DFT-HSE06 gives the (100) surface of RaCrS2 (P4/nmm) (9.2 Å film) a magnetic moment of 1.00 μB per atom.
DFT-HSE06 gives Pb substituting for Al in potassium aluminum oxide (K₃AlO₃) (C2/m) (sublattice concentration 1/4) a lattice constant a of 7.061 Å, a lattice constant b of 11.32 Å, a lattice constant c of 6.574 Å, a mean distance from the doped site to its 4 nearest neighbours of 2.185 Å and a change in volume per atom of 5.728 %.
r²SCAN+rVV10 gives a neutral vacancy on the I sublattice (site 2 of 2) in ZrS₂I₂ (P-1) (periodic cell with 30 atoms) a net spin moment of the cell of 1 μB and a largest spin moment on one atom of 0.313 μB.
DFT-r2SCAN predicts that intermetallic Ta₆Ag₃Au (Amm2) has a density of 15.22 g/cm³, a mean distance to the nearest neighbour of 2.810 Å, a lattice constant a of 4.760 Å, a lattice constant b of 4.759 Å, a lattice constant c of 15.47 Å and a mean distance from Ag to its 14 nearest neighbours of 3.028 Å.
DFT-HSE06 predicts that a (110)-oriented intermetallic LaZnAl surface (C2/m) (11.8-Å-thick slab) has a density of states within about 0.2 eV of the Fermi level of 0.464 states/eV per atom.
DFT-PBEsol gives a neutral vacancy on the Si sublattice (site 2 of 2) in keatite (SiO₂) (periodic cell with 36 atoms) a net spin moment of the cell of 4 μB and a largest spin moment on one atom of 0.797 μB.
HSE06+D3(BJ) predicts that Ti3Sn6S6P2Se10 (Cm) (middle pair) has a density of states within about 0.4 eV of the Fermi level of 0.282 states/eV per atom.
PET-OMat-S (machine-learned potential) gives intermetallic VPd₂Au₂ (I4/mmm) a shear modulus (Hill average) of 41.08 GPa, a Young's modulus (Hill average) of 112.8 GPa, an elastic constant C11 of 228.4 GPa, an elastic constant C12 of 87.76 GPa, an elastic constant C13 of 124.8 GPa and an elastic constant C33 of 193.9 GPa.
DFT-PBEsol predicts that Fe substituting for Si (site 1 of 4) in 8H-SiC (x_Fe = 3.12%) has a calculated gap between filled and empty levels of 0.311 eV.
DFT-HSE06 predicts that a neutral vacancy on the Se sublattice (site 3 of 4) in Cd₅ZnSe₄Te₂ (Cm) (36-atom host supercell, chemical potentials taken from the elemental phases) has a formation energy of 3.10 eV.
Experiment gives Cu2ZnSnSe4 (I-4) a band gap of 0.93 eV (tetragonal (kesterite or stannite), 300 K, spectroscopic ellipsometry). DFT-HSE06 gives kesterite Cu₂ZnSnSe₄ (remark: doubtful) a calculated widest gap near the Fermi level of 0.845 eV.
DFT-r2SCAN predicts that intermetallic ZrIr₄Sn₆ (I-42m) has a volume of 21.2 Å³ per atom.
Measurements on SnO (P4/nmm) find an electron affinity of 3.8 eV (printed film about 4 nm thick, UPS). r²SCAN+D3(BJ)-ATM gives a (010) slab of tin oxide (SnO) (P2₁2₁2₁) (8.2-Å-thick slab) an electron affinity of 3.57 eV.
HSE12s predicts that a (010)-oriented ordered In₀.₅Al₀.₅As₀.₂₅Sb₀.₇₅ surface (P1) (4.4-Å-thick slab) has a calculated smallest direct gap of 1.998 eV.
DFT-PBEsol gives intermetallic Sc₂MnPt₉ (P4/mmm) a lattice constant a of 3.924 Å and a lattice constant c of 11.79 Å.
DFT-r2SCAN gives a neutral Te-on-Ti antisite in half-Heusler TiFeTe (48-atom host supercell, chemical potentials taken from the elemental phases) a formation energy of 3.71 eV.